Computed values

Calculations on AlZn3Ca3 (Cmcm) with r2SCAN meta-GGA yield a plasma energy of 3.5 eV, a root mean square Fermi speed of 0.45 ×10⁶ m/s, a coupling weighted logarithmic mean phonon energy of 15 meV, a coupling weighted root mean square phonon energy of 17 meV, a lambda times mean square phonon energy of 100 meV² and a phonon energy below which half of lambda lies of 15 meV.

Measurements on V4Ba3O13 (C2/c) find a highest zone-centre phonon of 967 cm⁻¹ (powder, nanostructure, Raman). Calculations on V4Ba3O13 (C2/c) with r2SCAN meta-GGA (remark: without LO-TO splitting) yield a highest zone-center phonon frequency of 968 cm⁻¹.

Calculations on TaCu3Se3S (R3m) with r2SCAN meta-GGA yield a largest shear thickness coupling k2 of 1.2 %, a largest clamped film e31f of 0.14 C/m² and a largest harvesting figure of 0.34 GPa.

With r2SCAN+rVV10, we obtain for Gd7CoI12 (P1) (at 600 K) a lattice thermal conductivity within one 100 nm grain (a) of 0.31 W/(m K), a lattice thermal conductivity within one 100 nm grain (b) of 0.32 W/(m K) and a lattice thermal conductivity within one 100 nm grain (c) of 0.32 W/(m K).

With r2SCAN+U, we obtain for NiMn2Ti3P6O24 (R3) (absolute temperature 600 K) a frequency below which heat is carried in 100 nm grains (50%) of 57 cm-1 and a frequency below which heat is carried in 100 nm grains (90%) of 252 cm-1.

With r2SCAN+rVV10, we obtain for Rb2SiS3 (C2/m) a formation energy of -1.32 eV per atom.

Calculations on holes in KSb2 (C2/m) with r2SCAN + SOC (remark: The undoped crystal's own electrons and holes change the coefficient by 10 μV/K or more up to 10¹⁹ per cm³ at 600 K and up to 10²⁰ at 900 K, and the second set's often at heavier doping and lower temperature too. Those values, of which some even have their sign reversed, hang on the gap, and on giving electrons and holes the same relaxation time. r2SCAN usually makes a gap too narrow. HSE06 gives these bands a gap of 0.64 eV) yield a Seebeck coefficient at 900 K (doping 1e+18 per cm³) of -114 μV/K, a Seebeck coefficient at 900 K (doping 1e+19 per cm³) of 94 μV/K, a Seebeck coefficient at 900 K (doping 1e+20 per cm³) of 291 μV/K and a Seebeck coefficient at 900 K (doping 1e+21 per cm³) of 104 μV/K.

With r2SCAN meta-GGA, we obtain for KMnSe2O8 (P-1) an isochoric specific heat at 298 K of 0.582 J/(g K).